DFT results

MACE-MPA-0 (machine-learned potential) gives Co2Ni3Pt5Cu6 in P1 a bulk modulus B_0 of 179 GPa. DFT-LDA gives a neutral missing platinum atom (site 1 of 4) in CoPt4Ni3Si8 in Pm, No. 6 (cell size N_atoms = 32) a density of electronic states g(E) within roughly 0.4 eV on either side of the Fermi level of 0.277 states/eV per atom. MS-B86bl predicts that Ti substituting for Zr (site 1 of 2) in ZrPdAs in P63/mmc (1 in 16) (remark: doubtful: it includes the strain energy of another functional's geometry) has a substitution energy of 1.05 eV. r²SCAN predicts that the (11-20) surface of Hg4ZnSe2Te3 in R3m (8.9 Å film) has an EA of 4.27 eV. GGA-PBEsol predicts that the BaHfAs2(11-20) surface in P6_3/mmc, No. 194 (d_slab = 8.0 Å) has a surface energy of 0.84 J m-2. HSE predicts that Rh2CoRu5Ni4 in Cm, No. 8 (remark: doubtful: it includes the strain energy of another functional's geometry) has a mixing enthalpy with respect to Amm2 RhCo3Ni2 and Amm2 RhRu3Ni2 of -103.7 meV per atom. BEEF-vdW predicts that a neutral In interstitial in Au2AgIn2 in Pmmn (30-atom cell) has a density of electronic states g(E) within roughly 0.4 eV on either side of the Fermi level of 0.322 states/eV per atom. r²SCAN+SOC predicts that zinc substituting for gold (site 2 of 3) in La2Au4Ga3Al in C222, No. 21 (1-in-12 replacement) has a density of electronic states g(E) within roughly 0.4 eV on either side of the Fermi level of 0.453 states/eV per atom. r²SCAN+D3(BJ)-ATM gives tantalum substituting for vanadium in VWSn in I4/mmm, No. 139 (1-in-10 replacement) a density of electronic states g(E) within roughly 0.4 eV on either side of the Fermi level of 0.752 states/eV per atom. HSE predicts that SrPdAu4 in P-6m2, No. 187 (remark: doubtful) has a density of electronic states g(E) within roughly 0.4 eV on either side of the Fermi level of 0.210 states/eV per atom. DFT-LDA gives a sheet of MgI2 in R-3m, No. 166 (layer count 1) an EA of 3.28 eV. r²SCAN gives Ge substituting for C in Ta3Al2C in P4132 (1 in 4) a unit cell dimension a of 7.186 angstrom, a ⟨d⟩ from the doped site to its 6 NNs of 2.465 angstrom and a relative variation of the volume per atom of 5.493 %. r²SCAN gives In substituting for Ir in IrNi3 in P4/mmm (1 in 8) a substitution energy of -0.09 eV. optB88-vdW predicts that a neutral missing cesium atom in Cs2LuAgBr6 in Fm-3m, No. 225 (cell size N_atoms = 30) (remark: doubtful: the moment doesn't fit the electron count, so bands are partly filled on this k-mesh) has a total spin magnetic moment of the cell of 0.629 μ_B and a largest on-site spin moment of 0.057 μ_B. HSE predicts that Rb2TiCl4Br2 in I4/mmm, No. 139 has a volume per atom of 31.0 Å³ per atom. HSE03 predicts that the hexagonal C40 TiSi2(0001) surface (d_slab = 8.7 Å) has a calculated band gap E_g of 0.00 eV. Experiment gives bulk TiSi2 (Fddd) a band gap of 0 eV (a metal, no gap).